Computed values

Compound & Space group & Case & Functional & Result & lab value \\
\hline
hexagonal tungsten trioxide & P6/mmm, #191 & - & PBEsol & unit cell dimension a 7.392 angstrom; lattice parameter c 3.801 angstrom & a = 7.298, c = 3.899 Å (powder, diffraction) \\
BrGe2N & Pmn2_1, #31 & - & rVV10 & unit cell dimension a 3.512 angstrom; b-axis length 10.69 angstrom; lattice parameter c 4.304 angstrom; ρ 4.915 g/cm3; average nearest-neighbor distance 2.200 angstrom; average layer spacing d_avg 10.69 angstrom & - \\
spinel LiO4Ti2 & Fd-3m, #227 & - & PBEsol & unit cell dimension a 8.358 angstrom & a = 8.391 Å (diffraction) \\
half-Heusler PtSnTi & F-43m, #216 & - & PBEsol & unit cell dimension a 6.154 angstrom; ρ 10.31 g/cm3; average nearest-neighbor distance 2.665 angstrom; average distance from Sn to its 4 nearest neighbors 2.665 angstrom & a = 6.16 Å (diffraction) \\
TaWMoS6 & - & P substituting for S (next to 1 Ta and 2 W) in a sheet, 1 in 30 & r2SCAN & unit cell dimension a 3.249 angstrom; b-axis length 16.92 angstrom; thickness excluding van der Waals radii 3.123 angstrom; average distance from the impurity site to the 3 nearest atoms 2.445 angstrom; change in the in-plane area per atom 0.070 % & - \\
MgCd2Zn3O6 & R3 & Cu substituting for Cd (site 2 of 2), 1 in 4 & PBE & unit cell dimension a 5.857 angstrom; lattice parameter c 16.24 angstrom; average distance from the impurity site to the 4 nearest atoms 2.003 angstrom; relative variation of the volume per atom -2.780 % & - \\
CIn2S & R3m, #160 & germanium on the indium site (4-fold site), 1/14 substitution & PBE & unit cell dimension a 3.843 angstrom; lattice parameter c 19.96 angstrom; ⟨d_NN⟩ at the dopant site 1.947 angstrom; relative variation of the volume per atom -0.606 % & - \\
24R-silicon carbide & - & nitrogen on the carbon site (site 5 of 8), 4.17% N substitution & PBEsol & unit cell dimension a 3.077 angstrom; lattice parameter c 60.30 angstrom; average distance from the impurity site to the 4 nearest atoms 1.908 angstrom; relative variation of the volume per atom -0.484 % & - \\
Hf2WTiO8 & Cmmm & - & LDA & unit cell dimension a 6.637 angstrom; b-axis length 6.729 angstrom; lattice parameter c 6.131 angstrom & - \\
cubic Laves phase HfZn2 & - & - & r2SCAN & unit cell dimension a 7.275 angstrom & a = 7.32 Å (diffraction) \\
InB2P3 & R3 & Sn substituting for B (4-fold site), 12.5% Sn & PBE & unit cell dimension a 6.233 angstrom; lattice parameter c 18.65 angstrom; average distance from the impurity site to the 4 nearest atoms 2.586 angstrom; relative variation of the volume per atom 7.777 % & - \\
C7Ta5Zr2 & C2/m, #12 & phosphorus on the carbon site (site 3 of 4), 1/21 substitution & r2SCAN & unit cell dimension a 5.583 angstrom; b-axis length 3.224 angstrom; lattice parameter c 18.55 angstrom; average distance from the impurity site to the 6 nearest atoms 2.467 angstrom; relative variation of the volume per atom 2.317 % & - \\